r²SCAN predicts that TiO2 (space group Pnma) has a volume of 16.4 Å3/atom. Experiment gives TiO2 (P42/mnm) a volume of 10.41 Å³/atom (diffraction).

GGA-PBEsol predicts that ordered Sn₀.₂₅Ge₀.₅Si₀.₂₅O₂ (space group P2/m) (biaxial ε_∥ = -0.5%, (001) plane) has a volume of 9.6 Å3/atom.

GGA-PBEsol predicts that Ni₃PdGe₄ (space group Pm) has a volume of 13.8 Å3/atom.

GGA-PBE gives ScCrC₂ (space group Cmcm) a volume of 10.3 Å3/atom.

MACE-MPA-0 (machine-learned potential) gives GeSn3O8 (space group Pmmm) a volume of 11.9 Å3/atom.

MACE-MPA-0 (machine-learned potential) predicts that TaTi2Si6 (space group C222) has a volume of 14.2 Å3/atom.

GGA-PBE gives ordered CoGe₀.₆₂₅Si₀.₃₇₅ (space group R3) (P = 6 GPa) a volume of 11.5 Å3/atom.

DFT-LDA gives aluminium niobate (AlNbO₄) (space group Cmmm) (under uniaxial strain of +3% in the [001] direction) a volume of 10.2 Å3/atom.

r²SCAN gives Nb₅MoC₃B₃ (space group P3m1) (P = 7.5 GPa) a volume of 11.3 Å3/atom.

rev-vdW-DF2 gives Sc₂Ge₂Te₅ (space group P-3m1) a volume of 28.5 Å3/atom.

PET-OMat-S (machine-learned potential) predicts that titanium aluminide (TiAl) (space group Pmm2) has a volume of 16.5 Å3/atom.

rigid-ion Morse (force field) predicts that tetragonal rutile stannic oxide (P = 8 GPa) has a volume of 11.6 Å3/atom. Experiment gives SnO2 (P42/mnm) at ambient pressure a volume of 11.91 Å³/atom (diffraction).